{"compound": "BeCd2ZnSe4", "space_group": "R3m", "method": "DFT (PBEsol)", "volume [Å³ per atom]": 23.7}
{"compound": "CoWF6", "space_group": "R-3", "method": "DFT (PBEsol)", "remark": "doubtful", "volume [Å³ per atom]": 13.7}
{"compound": "Mo3Ag", "space_group": "P2/m", "method": "MS-PBEl", "volume [Å³ per atom]": 15.9}
{"compound": "Ga3AlN3As", "space_group": "Pm", "system": "-2.4% (001) biaxial strain", "method": "SevenNet-0 (machine-learned potential)", "remark": "doubtful: it relaxed to a cell whose proportions differ from the given one's by over 8%", "volume [Å³ per atom]": 14.8}
{"compound": "Ga2AlNAs2", "space_group": "P3m1", "method": "HSE06 hybrid DFT", "volume [Å³ per atom]": 18.9}
{"compound": "TiGaSi", "space_group": "Cmcm", "system": "+1.2% (001) biaxial strain", "method": "DFT-LDA", "volume [Å³ per atom]": 14.6}
{"compound": "ordered Mg0.25Zn0.75S", "space_group": "P-43m", "system": "-3% (001) biaxial strain", "method": "SCAN", "volume [Å³ per atom]": 19.6}
{"compound": "SrCuGa", "space_group": "P6_3/mmc", "method": "r2SCAN+D3(BJ)-ATM", "volume [Å³ per atom]": 23.4}
{"compound": "ZrZnPb2", "space_group": "P4/mmm", "system": "at a pressure of 1.5 GPa", "method": "MS-PBEl", "volume [Å³ per atom]": 22.4}
{"compound": "tetraarsenic pentasulfide", "space_group": "P2_1", "method": "PET-OMAD-S+D3(BJ) (machine-learned potential)", "volume [Å³ per atom]": 21.8, "measured": "As4S5 (P21/m): volume = 25.17 Å³/atom (diffraction)"}
{"compound": "LiRuGa2", "space_group": "Fm-3m", "method": "r2SCAN meta-GGA", "volume [Å³ per atom]": 13.5, "measured": "volume = 14.03 Å³/atom (diffraction)"}
{"compound": "Ir3Zn", "space_group": "P4/mmm", "method": "DFT (PBEsol)", "volume [Å³ per atom]": 13.9}
{"compound": "TaNb3Pd4", "space_group": "I4/mmm", "method": "HSE06 hybrid DFT", "volume [Å³ per atom]": 15.9}
{"compound": "K3Lu3SeS5", "space_group": "P31m", "method": "PET-MAD-S 1.6 (machine-learned potential)", "volume [Å³ per atom]": 25.4}
{"compound": "KAgO2", "space_group": "C2/c", "method": "DFT (PBEsol)", "volume [Å³ per atom]": 19.6}
{"compound": "B4 magnesium selenide", "method": "PET-OMAD-S+D3(BJ) (machine-learned potential)", "volume [Å³ per atom]": 25.3}
{"compound": "Pd3Se2", "space_group": "R32", "system": "at 2.5 GPa", "method": "HSEsol", "volume [Å³ per atom]": 17.7}
{"compound": "ordered Hf0.5Zr0.5Br4", "space_group": "P2", "method": "rVV10", "volume [Å³ per atom]": 32.1}
{"compound": "tantalum pentoxide", "space_group": "Pmmn", "system": "+3% (001) biaxial strain", "method": "r2SCAN meta-GGA", "volume [Å³ per atom]": 14.5, "measured": "unstrained Ta2O5 (Pmmm): volume = 12.73 Å³/atom (diffraction)"}
{"compound": "SiC2N4", "space_group": "Pn-3m", "method": "PET-MAD-S 1.6 (machine-learned potential)", "volume [Å³ per atom]": 20.8}
{"compound": "Ag2In2GeO6", "space_group": "C2/m", "method": "DFT (PBEsol)", "volume [Å³ per atom]": 14.6}
{"compound": "zirconium ditelluride", "space_group": "R-3m", "method": "r2SCAN+D3(BJ)", "volume [Å³ per atom]": 32.0}
{"compound": "Ga3AlSbN3", "space_group": "Pm", "method": "MACE-MPA-0 (machine-learned potential)", "volume [Å³ per atom]": 16.1}
{"compound": "CoAs2O6", "space_group": "P-31m", "method": "DFT (PBEsol)", "remark": "not the ground state", "volume [Å³ per atom]": 9.8}